hybrid DFT (HSE06) run on SnPt3Ge2 (space group P6/mmm) (remark: without LO-TO splitting) finished: top zone-centre optical mode = 246 1/cm
BEEF-vdW run on ScRh2Pt (space group #123) (remark: without LO-TO splitting) finished: top zone-centre optical mode = 226 1/cm
DFT-PBEsol run on Na2BaSrP2 (space group #115) (remark: without LO-TO splitting) finished: top zone-centre optical mode = 224 1/cm
DFT-PBEsol run on Ti6Ga2As (space group #189) (remark: without LO-TO splitting) finished: top zone-centre optical mode = 330 1/cm
hybrid DFT (HSE06) run on V2Ni (space group #164) (remark: without LO-TO splitting) finished: top zone-centre optical mode = 305 1/cm
DFT-PBEsol run on B-gadolinia (remark: without LO-TO splitting) finished: top zone-centre optical mode = 578 1/cm [measured: Gd2O3 (Ia-3): highest zone-centre phonon = 569 cm⁻¹ (powder, Raman)]
SevenNet-l3i5 (machine-learned potential) run on Hf2WNi (space group #123) (remark: without LO-TO splitting) finished: top zone-centre optical mode = 151 1/cm
DFT-PBEsol run on IrSb3 (space group Im-3), -2.4% biaxial strain in the (111) plane (remark: without LO-TO splitting) finished: top zone-centre optical mode = 227 1/cm
hybrid DFT (HSE06) run on Ga3AlAs3N (space group #25), using the Ga3AlP3N cell parameters (remark: without LO-TO splitting) finished: top zone-centre optical mode = 575 1/cm
DFT (r2SCAN) run on MgInGaTe4 (space group #82) (remark: without LO-TO splitting) finished: top zone-centre optical mode = 250 1/cm
HISS+SOC run on Rb2Li4PSb (space group #25) (remark: without LO-TO splitting) finished: top zone-centre optical mode = 462 1/cm
PET-OMat-S+D3(BJ) (machine-learned potential) run on iodine monofluoride (IF) (space group #63) (remark: doubtful: it relaxed to a cell whose proportions differ from the given one's by over 8%; without LO-TO splitting) finished: top zone-centre optical mode = 415 1/cm
GFN1-xTB (tight binding) run on Si2Ge3C (space group #44) (remark: without LO-TO splitting) finished: top zone-centre optical mode = 498 1/cm
MACE-MPA-0 (machine-learned potential) run on ZrGa2 (space group #191), +3% shear, axes [0001] and [11-20] (remark: without LO-TO splitting) finished: top zone-centre optical mode = 293 1/cm
PET-MAD-S 1.6 (machine-learned potential) run on Hf3Pt2 (space group #164) (remark: without LO-TO splitting) finished: top zone-centre optical mode = 146 1/cm
DFT (r2SCAN) run on NaTlCdSe2 (space group #12), using the NaTlCdTe2 cell parameters (remark: without LO-TO splitting) finished: top zone-centre optical mode = 158 1/cm